Computed values

formula & space group & case & method & result & experimental value \\
\hline
pyrochlore Ca$_2$Ta$_2$O$_7$ & - & +1.6% strain applied along the [111] axis & HSE06 & a-axis lattice constant 10.47 Å; D$_{calc}$ 6.407 g/cm³; mean distance to the closest neighbouring atom 2.053 Å; smallest first-neighbour distance of tantalum 1.967 Å; maximum distance from Ta to its first-shell neighbors 1.990 Å; mean transverse normal strain -0.320 % & unstrained Ca2Ta2O7 (pyrochlore, Fd-3m): a = 10.42 Å \\
sinoite (Si$_2$N$_2$O) & - & - & HSE06 & a-axis lattice constant 8.887 Å; lattice constant b 5.505 Å; lattice constant c 4.856 Å; D$_{calc}$ 2.801 g/cm³; mean distance to the closest neighbouring atom 1.661 Å; smallest first-neighbour distance of oxygen 1.622 Å & a = 8.871, b = 5.491, c = 4.85 Å (diffraction, on the paper's own axes), density = 2.8 g/cm³ (theoretical (fully dense) density) \\
FeIr$_2$Ge & Fm$\bar{3}$m, no. 225 & - & r2SCAN & a-axis lattice constant 6.059 Å; D$_{calc}$ 15.32 g/cm³; mean distance to the closest neighbouring atom 2.624 Å & - \\
BaVAs2O8 & C2/m & at 15 GPa & r2SCAN & a-axis lattice constant 7.519 Å; lattice constant b 5.348 Å; lattice constant c 7.219 Å; D$_{calc}$ 5.418 g/cm³; mean distance to the closest neighbouring atom 1.772 Å; smallest first-neighbour distance of oxygen 1.655 Å & - \\
Al3Y3AgCuZn & P-6 & - & r2SCAN & a-axis lattice constant 7.127 Å; lattice constant c 4.117 Å; D$_{calc}$ 5.359 g/cm³; mean distance to the closest neighbouring atom 2.761 Å & - \\
RbKH$_2$S$_2$O$_6$ & P1, no. 1 & -3% strain applied along the [001] axis & HSE06 & a-axis lattice constant 5.043 Å; lattice constant b 5.873 Å; lattice constant c 6.507 Å; D$_{calc}$ 2.681 g/cm³; mean distance to the closest neighbouring atom 1.543 Å; smallest first-neighbour distance of sulfur 1.479 Å & - \\
In$_2$Au$_4$BiSb & Amm2, no. 38 & -1.6% strain applied along the [010] axis & r2SCAN & a-axis lattice constant 16.96 Å; lattice constant b 3.902 Å; lattice constant c 10.80 Å; D$_{calc}$ 12.54 g/cm³; mean distance to the closest neighbouring atom 2.842 Å; smallest first-neighbour distance of indium 2.850 Å & - \\
SnPSe & Pnna, no. 52 & -3% equibiaxial strain in (001) & r²SCAN+rVV10 & a-axis lattice constant 5.152 Å; lattice constant b 10.28 Å; lattice constant c 12.21 Å; D$_{calc}$ 4.696 g/cm³; mean distance to the closest neighbouring atom 2.411 Å; smallest first-neighbour distance of tin 2.520 Å & - \\
CrRuP & Pnma, no. 62 & at a pressure of 2.5 GPa & r2SCAN & a-axis lattice constant 6.140 Å; lattice constant b 3.758 Å; lattice constant c 6.868 Å; D$_{calc}$ 7.714 g/cm³; mean distance to the closest neighbouring atom 2.364 Å; smallest first-neighbour distance of phosphorus 2.281 Å & - \\
triclinic CaGe$_2$O$_5$ & - & +1% equibiaxial strain in (010) & HSE06 & a-axis lattice constant 5.509 Å; lattice constant b 5.505 Å; lattice constant c 6.970 Å; D$_{calc}$ 4.749 g/cm³; mean distance to the closest neighbouring atom 1.840 Å; smallest first-neighbour distance of calcium 2.294 Å & CaGe2O5 (P-1): c = 6.862 Å (powder X-ray diffraction, on the paper's own axes); unstrained CaGe2O5 (phase not stated): density = 4.86 g/cm³ \\
C$_{10}$Br$_8$N$_2$ & P2$_1$/c, no. 14 & at a pressure of 1 GPa & r²SCAN+D3(BJ) & a-axis lattice constant 5.904 Å; lattice constant b 10.44 Å; lattice constant c 12.46 Å; D$_{calc}$ 3.407 g/cm³; mean distance to the closest neighbouring atom 1.580 Å; smallest first-neighbour distance of nitrogen 1.174 Å & - \\
RbNiO$_6$I & P312, no. 149 & at a pressure of 3 GPa & HSE06 & a-axis lattice constant 4.903 Å; lattice constant c 6.246 Å; D$_{calc}$ 4.687 g/cm³; mean distance to the closest neighbouring atom 1.958 Å; smallest first-neighbour distance of rubidium 2.782 Å; maximum distance from Rb to its first-shell neighbors 2.782 Å & - \\
Sc2Pt3Pd3 & Pmmm & - & r2SCAN & a-axis lattice constant 3.963 Å; lattice constant b 3.986 Å; lattice constant c 7.997 Å; D$_{calc}$ 13.07 g/cm³; mean distance to the closest neighbouring atom 2.810 Å & - \\
ZrS$_3$ & P2$_1$/m, no. 11 & - & HSE06+D3 & a-axis lattice constant 5.123 Å; lattice constant b 3.620 Å; lattice constant c 9.163 Å; D$_{calc}$ 3.687 g/cm³; mean distance to the closest neighbouring atom 2.321 Å; lattice parameter β (conventional cell) 96.70 deg & a = 5.111, b = 3.618, c = 8.973 Å (powder XRD at room temperature, on the paper's own axes), density = 3.82 g/cm³ \\
InSb$_2$Se & P$\bar{1}$, no. 2 & - & PBEsol & a-axis lattice constant 4.124 Å; lattice constant b 7.039 Å; lattice constant c 8.801 Å; D$_{calc}$ 5.920 g/cm³; mean distance to the closest neighbouring atom 2.755 Å & - \\
Zn6S2SeTe3 & P3m1 & - & r2SCAN & a-axis lattice constant 4.108 Å; lattice constant c 20.10 Å; D$_{calc}$ 5.190 g/cm³; mean distance to the closest neighbouring atom 2.457 Å & - \\
1T-HfTe$_2$ & P$\bar{3}$m1, no. 164 & - & r²SCAN+D3(BJ) & a-axis lattice constant 3.967 Å; lattice constant c 6.758 Å; D$_{calc}$ 7.819 g/cm³; mean distance to the closest neighbouring atom 2.878 Å; smallest first-neighbour distance of tellurium 2.878 Å; maximum distance from Te to its first-shell neighbors 2.878 Å & a = 3.949, c = 6.651 Å (octahedral coordination) \\
C$_3$H$_5$NS$_2$ & P$\bar{1}$, no. 2 & - & HSE06+D3 & a-axis lattice constant 5.502 Å; lattice constant b 6.500 Å; lattice constant c 7.734 Å; D$_{calc}$ 1.571 g/cm³; mean distance to the closest neighbouring atom 1.210 Å; smallest first-neighbour distance of sulfur 1.667 Å & a = 5.484, b = 6.5, c = 7.676 Å (single crystal, 150 K, single-crystal diffraction, on the paper's own axes) \\
NbVRu$_3$Si$_2$ & R3m, no. 160 & +1% equibiaxial strain in (0001) & r2SCAN & a-axis lattice constant 4.200 Å; lattice constant c 20.26 Å; D$_{calc}$ 8.098 g/cm³; mean distance to the closest neighbouring atom 2.520 Å; smallest first-neighbour distance of vanadium 2.509 Å; maximum distance from V to its first-shell neighbors 3.085 Å & - \\
BaSrTi$_2$O$_6$ & P4/mmm, no. 123 & - & r2SCAN & a-axis lattice constant 3.956 Å; lattice constant c 7.909 Å; D$_{calc}$ 5.589 g/cm³; mean distance to the closest neighbouring atom 2.130 Å; smallest first-neighbour distance of barium 2.797 Å; maximum distance from Ba to its first-shell neighbors 2.841 Å & - \\
CsLaSn$_2$O$_6$ & P4/mmm, no. 123 & -1% strain applied along the [001] axis & r2SCAN & a-axis lattice constant 4.134 Å; lattice constant c 8.140 Å; D$_{calc}$ 7.226 g/cm³; mean distance to the closest neighbouring atom 2.211 Å; smallest first-neighbour distance of tin 2.032 Å; maximum distance from Sn to its first-shell neighbors 2.090 Å & - \\
CsCrTe$_2$ & R3m, no. 160 & -0.5% equibiaxial strain in (0001) & PBEsol & a-axis lattice constant 4.105 Å; lattice constant c 25.38 Å; D$_{calc}$ 5.919 g/cm³; mean distance to the closest neighbouring atom 2.979 Å; smallest first-neighbour distance of tellurium 2.743 Å; maximum distance from Te to its first-shell neighbors 2.751 Å & - \\
SnS & P4/nmm, no. 129 & P4/nmm before relaxation & rev-vdW-DF2 & a-axis lattice constant 4.910 Å; lattice constant c 4.209 Å; D$_{calc}$ 4.934 g/cm³; mean distance to the closest neighbouring atom 2.749 Å; shortest interatomic distance involving Sn 2.749 Å & SnS (Pnma): density = 5.08 g/cm³ (288 to 298 K) \\
NaSbO$_3$ & Cmcm, no. 63 & - & r2SCAN & a-axis lattice constant 7.632 Å; lattice constant b 7.718 Å; lattice constant c 7.744 Å; D$_{calc}$ 5.614 g/cm³; mean distance to the closest neighbouring atom 2.053 Å; smallest first-neighbour distance of antimony 1.975 Å & NaSbO3 (brizziite, R-3): density = 4.95 g/cm³ (calculated from X-ray cell) \\
TaNb$_2$Cr$_4$Mo & Pmmm, no. 47 & - & r2SCAN & a-axis lattice constant 4.275 Å; lattice constant b 4.373 Å; lattice constant c 6.169 Å; D$_{calc}$ 9.656 g/cm³; mean distance to the closest neighbouring atom 2.627 Å & - \\
B19 TiPd & - & - & r2SCAN & a-axis lattice constant 4.561 Å; lattice constant b 2.778 Å; lattice constant c 4.875 Å; D$_{calc}$ 8.297 g/cm³; mean distance to the closest neighbouring atom 2.722 Å; smallest first-neighbour distance of titanium 2.722 Å & a = 4.55 Å (powder, X-ray diffraction, on the paper's own axes) \\
Fe$_2$Pt & P$\bar{3}$m1, no. 164 & at a pressure of 5 GPa & PBEsol & a-axis lattice constant 4.144 Å; lattice constant c 5.093 Å; D$_{calc}$ 13.45 g/cm³; mean distance to the closest neighbouring atom 2.501 Å; smallest first-neighbour distance of iron 2.492 Å; maximum distance from Fe to its first-shell neighbors 2.986 Å & - \\
CuC$_2$N$_3$ & Pnma, no. 62 & - & r2SCAN & a-axis lattice constant 15.32 Å; lattice constant b 3.483 Å; lattice constant c 6.106 Å; D$_{calc}$ 2.642 g/cm³; mean distance to the closest neighbouring atom 1.296 Å; smallest first-neighbour distance of copper 1.805 Å & - \\
CoPtPdSi3 & P4mm & at 20 GPa & r2SCAN & a-axis lattice constant 2.809 Å; lattice constant c 9.013 Å; D$_{calc}$ 10.38 g/cm³; mean distance to the closest neighbouring atom 2.452 Å; smallest first-neighbour distance of cobalt 2.339 Å; maximum distance from Co to its first-shell neighbors 2.350 Å & - \\
Ta$_3$SiC & Cmcm, no. 63 & - & PBEsol & a-axis lattice constant 3.290 Å; lattice constant b 10.37 Å; lattice constant c 8.196 Å; D$_{calc}$ 13.84 g/cm³; mean distance to the closest neighbouring atom 2.249 Å & - \\
FrCrF$_6$ & R$\bar{3}$m, no. 166 & spin polarisation off & r2SCAN & a-axis lattice constant 7.930 Å; lattice constant c 7.933 Å; D$_{calc}$ 4.485 g/cm³; mean distance to the closest neighbouring atom 1.949 Å & - \\
CsRbNbCl$_4$Br$_2$ & I$\bar{4}$m2, no. 119 & -1.5% strain applied along the [001] axis & r2SCAN & a-axis lattice constant 7.407 Å; lattice constant c 10.21 Å; D$_{calc}$ 3.632 g/cm³; mean distance to the closest neighbouring atom 2.730 Å; smallest first-neighbour distance of cesium 3.663 Å; maximum distance from Cs to its first-shell neighbors 3.704 Å & - \\